Computed values

Calculations on tetragonal ZnAl2GeN4 (space group I-42m) with DFT (r2SCAN) yield a calculated largest eigenvalue gap in the neighborhood of the Fermi level of 3.370 eV and a calculated HOMO-LUMO gap of 3.370 eV. With mBEEF, we obtain for a Mo substitutional on Zn (MoZn) in stannite Cu2ZnSnS4 (1 of 5 replaced) (remark: doubtful: the moment doesn't fit the electron count, so bands are partly filled on this k-mesh) a calculated largest eigenvalue gap in the neighborhood of the Fermi level of 0.411 eV and a calculated HOMO-LUMO gap of 0.000 eV. Calculations on a Ti substitutional on Ba (TiBa) in tetragonal BaZrO3 (space group I4/mcm) (1 of 6 replaced) with HSE03 yield a calculated largest eigenvalue gap in the neighborhood of the Fermi level of 2.723 eV, a calculated HOMO-LUMO gap of 1.464 eV, a cell spin magnetic moment of 2 μ_B and a maximum local spin moment of 1.388 μ_B. Experimentally, undoped BaZrO3 (cubic perovskite, Pm-3m) has a band gap of 5.3 eV. With hybrid DFT (HSE06), we obtain for a S substitutional on Ga (SGa) in tetragonal Ga2Te5 (space group I4/m) (1 of 8 replaced) a calculated largest eigenvalue gap in the neighborhood of the Fermi level of 0.664 eV, a calculated HOMO-LUMO gap of 0.175 eV, a cell spin magnetic moment of 1 μ_B and a maximum local spin moment of 0.236 μ_B. As measured, Ga2Te5 (I4/m) has a smallest direct gap of 1.36 eV (film, optical absorption corrected for scattering). With rev-vdW-DF2, we obtain for a neutral I vacancy (site 3 of 3) in Ca2PbI6 (space group R-3m) (36-atom cell) a calculated largest eigenvalue gap in the neighborhood of the Fermi level of 1.481 eV and a calculated HOMO-LUMO gap of 0.177 eV. With MS-PBEl, we obtain for orthorhombic RuC4O4 (space group Ibam) a calculated largest eigenvalue gap in the neighborhood of the Fermi level of 2.554 eV and a calculated HOMO-LUMO gap of 2.554 eV. Calculations on tetragonal Zn2GeSiN4 (space group I-42m) with hybrid DFT (HSE06) yield a calculated largest eigenvalue gap in the neighborhood of the Fermi level of 3.217 eV and a calculated HOMO-LUMO gap of 3.217 eV. With hybrid DFT (HSE06), we obtain for orthorhombic In3AlN4 (space group Pmn21) a calculated largest eigenvalue gap in the neighborhood of the Fermi level of 1.359 eV and a calculated HOMO-LUMO gap of 1.359 eV. With hybrid DFT (HSE06), we obtain for an In substitutional on Pb (InPb) in triclinic NaAuPbSe2 (space group P-1) (1 of 6 replaced) a calculated largest eigenvalue gap in the neighborhood of the Fermi level of 0.694 eV and a calculated HOMO-LUMO gap of 0.000 eV. Calculations on a P substitutional on O (P_O) (2-fold site) in orthorhombic NaCdVO4 (space group Cmcm) (1 of 16 replaced) with DFT-PBEsol (remark: doubtful) yield a calculated largest eigenvalue gap in the neighborhood of the Fermi level of 1.309 eV. Calculations on a neutral F monovacancy (VF) in monoclinic Rb2OsF2Cl4 (space group C2/m) (36-atom simulation cell) with hybrid DFT (HSE06) yield a calculated largest eigenvalue gap in the neighborhood of the Fermi level of 1.524 eV, a calculated HOMO-LUMO gap of 1.524 eV, a cell spin magnetic moment of 7 μ_B and a maximum local spin moment of 1.178 μ_B. With LC-ωPBE, we obtain for a Fe substitutional on Mn (FeMn) in monoclinic Sc2MnS4 (space group C2/m) (1 of 4 replaced) a calculated largest eigenvalue gap in the neighborhood of the Fermi level of 6.702 eV, a calculated HOMO-LUMO gap of 6.702 eV, a cell spin magnetic moment of 1 μ_B and a maximum local spin moment of 4.555 μ_B. Calculations on monoclinic Mg2Ag2Ga2Se5I (space group Cc) (distant pair) with hybrid DFT (HSE06) yield a calculated largest eigenvalue gap in the neighborhood of the Fermi level of 1.119 eV and a calculated HOMO-LUMO gap of 0.000 eV. With DFT (r2SCAN), we obtain for an As substitutional on N (AsN) (site 3 of 7) in orthorhombic Sc4In3N7 (space group Imm2) (1 of 14 replaced) a calculated largest eigenvalue gap in the neighborhood of the Fermi level of 0.723 eV and a calculated HOMO-LUMO gap of 0.723 eV. Calculations on tetragonal Mg2HgZnS4 (space group I-42m) with DFT (LDA) yield a calculated largest eigenvalue gap in the neighborhood of the Fermi level of 1.567 eV and a calculated HOMO-LUMO gap of 1.567 eV. With hybrid DFT (HSE06), we obtain for a neutral O interstitial (O_i) in trigonal Rb2LiAlH6 (space group P-3m1) (60-atom simulation cell) a calculated largest eigenvalue gap in the neighborhood of the Fermi level of 3.612 eV and a calculated HOMO-LUMO gap of 3.612 eV. Calculations on a neutral Sb-on-Ag antisite in AgIn3Sb2Te2 (space group P-4m2) (32-atom cell) with hybrid DFT (HSE06) yield a calculated largest eigenvalue gap in the neighborhood of the Fermi level of 0.362 eV and a calculated HOMO-LUMO gap of 0.000 eV. With hybrid DFT (HSE06), we obtain for SiGe (space group P-4m2) a calculated largest eigenvalue gap in the neighborhood of the Fermi level of 0.986 eV and a calculated HOMO-LUMO gap of 0.986 eV. Measurements on Si0.5Ge0.5 (alloy, amorphous) find an optical gap of 1.45 eV (film, hydrogenated a-Si,Ge:H, about 50 at.% Ge, glow discharge, Tauc plot). With hybrid DFT (HSE06), we obtain for a S substitutional on O (SO) (3-fold site) in M-type LuTaO4 (1 of 16 replaced) a calculated largest eigenvalue gap in the neighborhood of the Fermi level of 4.419 eV and a calculated HOMO-LUMO gap of 4.419 eV. Calculations on monoclinic BiTeO4 (space group C2) with hybrid DFT (HSE06) yield a calculated largest eigenvalue gap in the neighborhood of the Fermi level of 3.856 eV and a calculated HOMO-LUMO gap of 3.856 eV. Calculations on a neutral Cd-on-Cr antisite defect (CdCr) in rhombohedral CdCrF6 (space group R-3) (32-atom simulation cell) with r2SCANh yield a calculated largest eigenvalue gap in the neighborhood of the Fermi level of 1.229 eV, a calculated HOMO-LUMO gap of 0.198 eV, a cell spin magnetic moment of 4 μ_B and a maximum local spin moment of 1.456 μ_B. With GAM, we obtain for a Zn substitutional on Cu (ZnCu) in orthorhombic YCuSnS3 (space group Ama2) (1 of 6 replaced) a calculated largest eigenvalue gap in the neighborhood of the Fermi level of 1.558 eV and a calculated HOMO-LUMO gap of 0.000 eV. With OFR2, we obtain for a N substitutional on O (NO) (5-fold site) in hexagonal RbLiCrO4 (space group P63) (1 of 24 replaced) a calculated largest eigenvalue gap in the neighborhood of the Fermi level of 1.920 eV. With hybrid DFT (HSE06), we obtain for Al14GeP10Sb5 (space group C2) a calculated largest eigenvalue gap in the neighborhood of the Fermi level of 0.848 eV, a calculated HOMO-LUMO gap of 0.274 eV and a maximum local spin moment of 0.133 μ_B. With HISS, we obtain for trigonal MgZn3S2Te2 (space group P3m1) a calculated largest eigenvalue gap in the neighborhood of the Fermi level of 1.377 eV and a calculated HOMO-LUMO gap of 1.377 eV. Calculations on a Ge substitutional on Ga (GeGa) in tetragonal ZnGa2Se4 (space group P-42m) (1 of 8 replaced) with hybrid DFT (HSE06) yield a calculated largest eigenvalue gap in the neighborhood of the Fermi level of 1.141 eV and a calculated HOMO-LUMO gap of 0.000 eV. When undoped ZnGa2Se4 (phase not stated) is measured, the band gap is 2.2 eV (298 K, approximate value). Calculations on trigonal Ca6Sn2O (space group P-3m1) with HISS+SOC (remark: doubtful) yield a calculated largest eigenvalue gap in the neighborhood of the Fermi level of 0.320 eV and a calculated HOMO-LUMO gap of 0.320 eV. With hybrid DFT (HSE06), we obtain for Ba substituting for La in LaSbO4 (space group C2/c) (1 in 8) a calculated largest eigenvalue gap in the neighborhood of the Fermi level of 3.124 eV, a calculated HOMO-LUMO gap of 0.600 eV, a cell spin magnetic moment of 1 μ_B and a maximum local spin moment of 0.388 μ_B. With r2SCAN+rVV10, we obtain for a neutral Zn monovacancy (VZn) (site 6 of 7) in monoclinic MgZn7O8 (space group Cm) (32-atom simulation cell) a calculated largest eigenvalue gap in the neighborhood of the Fermi level of 1.422 eV and a calculated HOMO-LUMO gap of 0.000 eV. With DFT (r2SCAN), we obtain for monoclinic Ba2Bi2S5 (space group C2/m) a calculated largest eigenvalue gap in the neighborhood of the Fermi level of 1.684 eV and a calculated HOMO-LUMO gap of 1.684 eV. Calculations on Se substituting for Cu in SrCu2O2 (space group Fddd) (1 in 12) with RS-DDH (remark: doubtful: the moment doesn't fit the electron count, so bands are partly filled on this k-mesh) yield a calculated largest eigenvalue gap in the neighborhood of the Fermi level of 1.899 eV, a calculated HOMO-LUMO gap of 0.000 eV, a cell spin magnetic moment of 0.750 μ_B and a maximum local spin moment of 0.235 μ_B. Measurements on SrCu2O2 (I41/amd) find an optical gap of 3.34 eV (at an unstated temperature, by spectroscopic ellipsometry, on a polycrystal). With PBE0, we obtain for orthorhombic Cu2FeSiSe4 (space group Fmm2) a calculated largest eigenvalue gap in the neighborhood of the Fermi level of 2.526 eV, a calculated HOMO-LUMO gap of 2.526 eV and a maximum local spin moment of 3.459 μ_B.